Ba3(UO2)2(As2O7)(AsO4)2 (C2/c): calculated and measured properties

Volume
- calculated, DFT (r2SCAN): 15.84 Å³/atom
- calculated, r2SCAN+rVV10: 15.48 Å³/atom
- measured: 15.69 Å³/atom (293 K, diffraction)